First-principles data

According to rSCAN, C4H4Cl2 [No. 2] (under 4.5 GPa) (remark: doubtful) has a m_h* (harmonic average over directions) of 1.838 m0.
According to DFT-PBEsol, La2YNi9 [No. 166] has a ΔH_f of -0.35 eV per atom.
At the DFT-HSE06 level, Al5As3Se3 [Pmm2] shows an a-axis length of 3.947 Å, a b-axis lattice constant of 11.83 Å, a cell length c of 5.670 Å, a density of 3.741 g/cc, an average nearest-neighbour interatomic distance of 2.400 Å and a shortest As–neighbor distance in the first coordination shell of 2.442 Å.
According to WC, Al2NP [R3m] (at 4 GPa) has a cell volume per atom of 14.5 A^3/atom.
According to DFT (LDA), GaAlBP3 [No. 8] has a ΔH_f of -0.34 eV per atom.
At the SCAN level, HgZn3S3Te [No. 156] (remark: doubtful: it includes the strain energy of another functional's geometry) shows a ΔH_f of -0.60 eV per atom.
According to DFT (LDA), ZrV2Se6 [No. 162] has a net magnetic moment μ of 0.23 μB per atom.
At the DFT-r2SCAN level, beta-NaFeO2-type zinc germanium nitride (+0.75% uniaxial strain parallel to [100]) shows a cell volume per atom of 11.4 A^3/atom. In experiments on unstrained ZnGeN2 (Pna21), the volume is 11.40 Å³/atom (diffraction).